GGA-PBEsol run on Cd4HgTe5 (R3m), +4.5% shear strain between [11-20] and [0001] (remark: without LO-TO splitting) finished: highest zone-center phonon frequency = 157 cm⁻¹
r²SCAN run on PdCoNb4Ti6 (No. 139) (remark: without LO-TO splitting) finished: highest zone-center phonon frequency = 268 cm⁻¹
r²SCAN run on Ru3Ag2Co3 (No. 156), on the lattice of Co3Ag2Cu3 (remark: without LO-TO splitting) finished: highest zone-center phonon frequency = 315 cm⁻¹
SevenNet-l3i5 (machine-learned potential) run on GaY (No. 63) (remark: without LO-TO splitting) finished: highest zone-center phonon frequency = 170 cm⁻¹
r²SCAN run on ZrMgNa2Se4 (No. 10), +0.5% biaxial strain in the (010) plane (remark: without LO-TO splitting) finished: highest zone-center phonon frequency = 273 cm⁻¹
GGA-PBEsol run on ordered InP0.75Sb0.25 (No. 121) (remark: without LO-TO splitting) finished: highest zone-center phonon frequency = 318 cm⁻¹
GGA-PBEsol run on Cu3YP (No. 99) (remark: without LO-TO splitting) finished: highest zone-center phonon frequency = 347 cm⁻¹
r²SCAN run on K3GeSe3 (No. 12), -3.6% biaxial strain in the (010) plane (remark: without LO-TO splitting) finished: highest zone-center phonon frequency = 307 cm⁻¹
r²SCAN run on Pt2Rb3KH4 (No. 115), -1.6% uniaxial strain along [100] (remark: without LO-TO splitting) finished: highest zone-center phonon frequency = 2016 cm⁻¹
rVV10 run on PdPtSe4 (No. 14) (remark: without LO-TO splitting) finished: highest zone-center phonon frequency = 239 cm⁻¹
SevenNet-l3i5 (machine-learned potential) run on LuCuSnS3 (P21/m) (remark: without LO-TO splitting) finished: highest zone-center phonon frequency = 289 cm⁻¹
CAM-B3LYP run on wolframite-type NbInO4, +4.5% shear strain between [100] and [010] (remark: without LO-TO splitting) finished: highest zone-center phonon frequency = 843 cm⁻¹ [experiment: unstrained NbInO4 (P2/c): highest zone-centre phonon 817 cm⁻¹ (powder, Raman spectroscopy)]
PET-OMAD-S (machine-learned potential) run on SnGaTi4 (No. 187), -4.5% biaxial strain in the (11-20) plane, other dimensions held (remark: without LO-TO splitting) finished: highest zone-center phonon frequency = 368 cm⁻¹
GGA-PBEsol run on AlSn3C3N (Pm) (remark: without LO-TO splitting) finished: highest zone-center phonon frequency = 695 cm⁻¹
SevenNet-l3i5 (machine-learned potential) run on Ga2Li2SeTe3 (No. 5) (remark: without LO-TO splitting) finished: highest zone-center phonon frequency = 313 cm⁻¹
SevenNet-0+D3(BJ) (machine-learned potential) run on HfAg4Te3S (No. 8) (remark: without LO-TO splitting) finished: highest zone-center phonon frequency = 342 cm⁻¹
GGA-PBEsol run on NaLiZnGeSe4 (Pc) (remark: without LO-TO splitting) finished: highest zone-center phonon frequency = 333 cm⁻¹
r²SCAN run on ordered NbGa0.5Al1.5 (No. 166), at 6 GPa (remark: without LO-TO splitting) finished: highest zone-center phonon frequency = 572 cm⁻¹
PET-MAD-S 1.6 (machine-learned potential) run on NaK3N4Br2 (No. 8) (remark: without LO-TO splitting) finished: highest zone-center phonon frequency = 1941 cm⁻¹
r²SCAN run on Ge3CO8 (No. 1), on the lattice of Si3CO8 (remark: without LO-TO splitting) finished: highest zone-center phonon frequency = 1113 cm⁻¹
HSE06+D3(BJ) run on ordered WS1.5Te0.5 (No. 6) (remark: without LO-TO splitting) finished: highest zone-center phonon frequency = 440 cm⁻¹
HISS run on CuIrMg4 (No. 97), at 7.5 GPa (remark: without LO-TO splitting) finished: highest zone-center phonon frequency = 343 cm⁻¹
BEEF-vdW run on T′-CuLa2O4 (remark: without LO-TO splitting) finished: highest zone-center phonon frequency = 467 cm⁻¹ [experiment: CuLa2O4 (Cmce): highest zone-centre phonon 684 cm⁻¹ (10 K, infrared reflectance with Kramers-Kronig analysis)]
GFN1-xTB (tight binding) run on Al3PAs2 (I-4m2) (remark: without LO-TO splitting) finished: highest zone-center phonon frequency = 401 cm⁻¹
r²SCAN run on CuSrO2 (No. 63), -2% biaxial strain in the (010) plane (remark: without LO-TO splitting) finished: highest zone-center phonon frequency = 614 cm⁻¹ [experiment: unstrained CuSrO2 (Cmcm): highest zone-centre phonon 580 cm⁻¹ (single crystal, polarized far-infrared reflectivity fit)]
GGA-PBEsol run on Mg5CdS4Te2 (No. 156) (remark: without LO-TO splitting) finished: highest zone-center phonon frequency = 378 cm⁻¹
GGA-PBEsol run on Zn4BeS5 (No. 119) (remark: without LO-TO splitting) finished: highest zone-center phonon frequency = 560 cm⁻¹
HSE06+D3(BJ) run on GaBr2I (No. 2), at 2 GPa (remark: without LO-TO splitting) finished: highest zone-center phonon frequency = 326 cm⁻¹
HSE run on Ti2Hf2O (No. 123), +2% uniaxial strain along [110] (remark: without LO-TO splitting) finished: highest zone-center phonon frequency = 489 cm⁻¹
GGA-PBEsol run on CaYCuAg (F-43m) (remark: without LO-TO splitting) finished: highest zone-center phonon frequency = 202 cm⁻¹
SevenNet-l3i5 (machine-learned potential) run on K3H2F (No. 71) (remark: without LO-TO splitting) finished: highest zone-center phonon frequency = 705 cm⁻¹
HSE run on ordered Mo0.5W0.5Si2 (No. 65), on the lattice of MoWGe4 (remark: without LO-TO splitting) finished: highest zone-center phonon frequency = 386 cm⁻¹